{"compound": "Sr3Bi4Sb2O18", "space_group": "P321", "method": "r2SCAN+rVV10", "enthalpy of formation [eV per atom]": -1.7}
{"compound": "Mg11Hf11TiAgB48", "space_group": "P6/mmm, #191", "method": "DFT (PBEsol)", "enthalpy of formation [eV per atom]": -0.5}
{"compound": "KSc6Te6Se3", "space_group": "P-31m, #162", "method": "r2SCAN+rVV10", "volume [Å3/atom]": 30}
{"compound": "Ti29N31", "space_group": "P-1, #2", "method": "r2SCAN meta-GGA", "volume [Å3/atom]": 10}
{"compound": "BiAuS2 (0001)", "space_group": "P3121, #152", "method": "the study of adsorption in HSE06 (starting from r2SCAN+rVV10's structures)", "HSE06 ΔE_ads(O) [eV]": 1.83, "HSE06 ΔE_ads(S) [eV]": 0.63, "oxygen adsorption energy minus sulfur adsorption energy with the HSE06 hybrid functional [eV]": 1.20}
{"compound": "Ba2NiH4", "space_group": "Pnma, #62", "method": "r2SCAN+rVV10", "enthalpy of formation [eV per atom]": -0.6}
{"compound": "Nb4O9(O2)", "space_group": "P1, #1", "method": "r2SCAN meta-GGA", "enthalpy of formation [eV per atom]": -2.6}
{"compound": "Co2Ge3", "space_group": "P-3m1", "system": "(10-10) surface", "method": "r2SCAN meta-GGA", "WF [eV]": 4.6}
{"compound": "M'-YTaO4", "space_group": "P2/c", "method": "r2SCAN meta-GGA", "mean surface energy of the equilibrium morphology [J m⁻²]": 1.05, "Wulff area fraction of the main facet family [%]": 41, "flatness of the equilibrium crystal shape": 1.24, "elongation of the equilibrium morphology": 1.4, "degree of sphericity of the equilibrium crystal habit": 0.88, "formation energy ΔEf for a 5 nm crystallite [eV per atom]": -3.453}
{"compound": "La3SbN", "space_group": "Pm-3m", "method": "r2SCAN meta-GGA", "energy above the lowest-energy combination of other phases [meV per atom]": 44, "density of states at the Fermi level [per eV per atom]": 0.77}
{"compound": "Th2Co3", "space_group": "Cmce, #64", "method": "r2SCAN meta-GGA", "G-modulus [GPa]": 22, "Young's modulus [GPa]": 61}
{"compound": "MnCuGe (11-21)", "space_group": "P-62m, #189", "system": "slab: large", "method": "RPBE", "Ead of H using RPBE [eV]": -0.31}
{"compound": "Hf7SnO16", "space_group": "P2, #3", "method": "r2SCAN meta-GGA", "enthalpy of formation [eV per atom]": -3.5}
{"compound": "Rh2Ge3Te3 (31-42)", "space_group": "R-3, #148", "method": "r2SCAN+rVV10", "E_surf [J m⁻²]": 1.1}
{"compound": "BaAu", "space_group": "Cmcm, #63", "method": "r2SCAN meta-GGA", "volume [Å3/atom]": 34, "lab value": "BaAu (Pnma): volume = 32.83 Å³/atom (diffraction)"}
{"compound": "clinopyroxene magnesium metagermanate", "space_group": "C2/c, #15", "method": "r2SCAN meta-GGA", "net magnetic moment μ [μB per atom]": 0.0}